1. Ba2SrSnH8 [#99]: PBE+D3(BJ) volume 15.3 Å³ per atom
2. LaIn2 [#74]: DFT-r2SCAN theoretical band gap 0.00 eV
3. MnCoNi6 [#25], uniaxial strain ∥ [001]: +1.5%: MEAM (force field) volume 11.2 Å³ per atom
4. tistarite (Ti2O3), uniaxial strain ∥ [11-20]: -0.5%: DFT-PBE energy relative to the unstrained cell 0.237 meV/atom, uniaxial stress, positive in tension -1.094 GPa
5. Ga3AlP3As [#160], under biaxial strain of -4.5% in the (11-20) plane, other dimensions fixed: DFT-PBEsol mean electron effective mass 0.34 electron masses
6. ScAlO3 [#161], pressure: 7.5 GPa: DFT (LDA) theoretical band gap 4.69 eV
7. SrTiO3 [#74]: rigid-ion Morse (force field) (remark: doubtful) volume 12.1 Å³ per atom [experimental value: SrTiO3 (Pm-3m): volume 11.85 Å³/atom (diffraction)]
8. TaNbS5 [#10]: rSCAN density of states within about 0.4 eV of the Fermi level 0.475 states/eV per atom
9. CoPt2Ni9 [P4/mmm]: DFT-PBE net magnetic moment 0.71 μB per atom
10. NbMoSe3S [#156], under biaxial strain of -1.5% in the (0001) plane: PBE+D3(BJ) strain normal to the (0001) plane 0.496 %
11. CoCuAg2 [#123]: SevenNet-l3i5 (machine-learned potential) formation energy 0.33 eV per atom
12. K3Cd2Cl7 [#139]: DFT-PBE (remark: doubtful) hole mass (harmonic mean over directions) 1.918 m_e